Formula	Space group	Case	Theory	Remark	Result	measured
monoclinic ZrSnSe3Te	P2_1/m	-	PBE	doubtful: it includes the strain energy of another functional's geometry	enthalpy of formation -0.74 eV atom⁻¹	-
trigonal Nb2S3Se	P3m1	-	PBE+D3(BJ)	-	N(E) within ~0.2 eV of EF 0.884 states/eV per atom	-
trigonal Zn3HgS3Se	P3m1	-	Stillinger-Weber (force field)	-	volume per atom 21.7 Å^3/atom	-
tetragonal Hf2GeSiTe2	P-4m2	biaxially strained by +3% in the (001) plane	PBEsol	doubtful	E_strained − E_unstrained 3.261 meV atom⁻¹	-
tetragonal CaRb2H4	I4/mmm	biaxially strained by -2% in the (110) plane	HSE06@PBE	-	calculated VBM–CBM gap 4.47 eV	-
hexagonal Al3Hf4	P6/mmm	-	PBE	-	calculated VBM–CBM gap 0.00 eV	-
tetragonal Bi3Sr2K5	I4/mmm	-	PBE	-	enthalpy of formation -0.56 eV atom⁻¹	-
trigonal SnScGeSbSe5	P3m1	biaxially strained by +1% in the (0001) plane	r2SCAN0	-	calculated smallest valence-to-conduction band gap at the same k-point 1.666 eV	-
monoclinic HfSiP2I2	Pm	at 0.5 gigapascals	r2SCAN+D3(BJ)	-	a 6.637 Å; cell parameter along the b axis 3.696 Å; c-axis lattice parameter 7.053 Å; density 5.026 g cm⁻³; mean nearest-neighbor separation 2.454 Å; avg. NN distance at the Hf site (8 neighbors) 2.821 Å	-
rhombohedral NiBaSe2	R-3m	biaxially strained by +2% in the (0001) plane	SevenNet-l3i5 (machine-learned potential)	-	E_strained − E_unstrained 4.210 meV atom⁻¹; average in-plane stress (tensile positive) 1.340 GPa	-
CrCuSeTe	P3m1	+1.6% uniaxial strain along [0001]	PBEsol	doubtful	average lateral strain -0.593 %	-
orthorhombic Sn2Cu2AgNi3	Pmm2	+3.6% biaxial strain in (001), no Poisson relaxation	PBE	-	mean nearest-neighbor separation 2.683 Å; shortest Cu–X distance (X in the first shell) 2.694 Å; longest Cu bond length in the first coordination shell 3.219 Å	-
hexagonal-diamond Ge	P63/mmc	+1.2% biaxial strain in the (10-10) plane	GFN1-xTB (tight binding)	-	volume per atom 24.7 Å^3/atom	unstrained Ge (Fd-3m): volume 22.63 Å³/atom (diffraction)
orthorhombic VCoO3F2	Cmcm	-	PBE+U	-	a 3.172 Å; cell parameter along the b axis 10.21 Å; c-axis lattice parameter 11.27 Å	-
monoclinic VHfSe4	P2/m	biaxially strained by +0.75% in the (100) plane	PBE+D3(BJ)	-	longest Hf bond length in the first coordination shell 2.641 Å; strain perpendicular to the (100) plane -0.438 %	-
SrSm	R-3m	-	PBE	-	volume per atom 47.1 Å^3/atom	-
monoclinic Mo3Nb	P2/m	-	MACE-MPA-0 (machine-learned potential)	-	Voigt–Reuss–Hill shear modulus 99.77 GPa; Hill-averaged Young's modulus 268.9 GPa; VRH Poisson's ratio 0.347; longitudinal wave velocity of the polycrystalline aggregate 6.630 km/s; vt (polycrystal) 3.205 km/s; elastic-constant Debye temperature TD 423.2 K	-
trigonal Al2GaPAs2	P3m1	biaxially strained by +1% in the (0001) plane	PBE0@PBE	-	calculated smallest valence-to-conduction band gap at the same k-point 2.795 eV	-
In2Ga2AlP5	C2	Imm2 order	PBEsol+D3(BJ)	-	calculated VBM–CBM gap 1.19 eV	-
ZrSiO4	F-43m	-	PBE	-	enthalpy of formation -3.00 eV atom⁻¹	ZrSiO4 (phase not stated): formation enthalpy -2034.7 kJ/mol (298 K)
monoclinic NbMo2CN2	Pm	biaxially strained by -2.4% in the (001) plane	PBEsol	-	calculated VBM–CBM gap 0.00 eV	-
rhombohedral SnHg5	R32	+3% uniaxial deformation along [0001]	PBE	-	a 5.817 Å; c-axis lattice parameter 16.40 Å; density 11.62 g cm⁻³; mean nearest-neighbor separation 3.315 Å; shortest Hg–X distance (X in the first shell) 3.309 Å; longest Hg bond length in the first coordination shell 3.412 Å	-
zinc-blende GaSb	-	-	LDA	without LO-TO splitting	highest optical phonon frequency at Γ 229 cm⁻¹	highest zone-centre phonon 225.6 cm⁻¹ (zinc blende, Raman scattering)
trigonal SnGe3	P-3m1	biaxially strained by -0.8% in the (0001) plane	LDA	-	volume per atom 24.2 Å^3/atom	-
tetragonal InPb2SbO6	P4/mmm	-	PBEsol	-	direction-averaged hole mass mh (harmonic mean) 0.638 m_0	-
monoclinic Ni3CoSi4	Pm	biaxially strained by +1.5% in the (010) plane	PBEsol	-	volume per atom 11.8 Å^3/atom	-
tetragonal perovskite TiBaO3	-	-	PBEsol	-	calculated VBM–CBM gap 1.76 eV	band gap 3.3 eV (perovskite, approximate)
trigonal MoTaSSe3	P3m1	biaxially strained by -0.5% in the (0001) plane	LDA	-	N(E) within ~0.2 eV of EF 0.450 states/eV per atom	-
trigonal MoWSe3Te	P3m1	-	r2SCAN+rVV10	doubtful: it includes the strain energy of another functional's geometry	enthalpy of formation -0.53 eV atom⁻¹	-
orthorhombic NbTa5C6	Cmmm	-	PBE	-	density 13.20 g cm⁻³; mean nearest-neighbor separation 2.226 Å; a 4.478 Å; cell parameter along the b axis 13.42 Å; c-axis lattice parameter 4.480 Å; avg. NN distance at the Nb site (6 neighbors) 2.247 Å	-
hexagonal HgLiSi12	P6/mmm	-	r²SCAN	-	enthalpy of formation 0.54 eV atom⁻¹	-
tetragonal NbTiO4	I-4m2	+1.5% uniaxial deformation along [100]	PBE	-	c-axis lattice parameter 9.710 Å; density 4.509 g cm⁻³; mean nearest-neighbor separation 1.998 Å; shortest Nb–X distance (X in the first shell) 1.995 Å; longest Nb bond length in the first coordination shell 2.058 Å; average lateral strain -0.715 %	-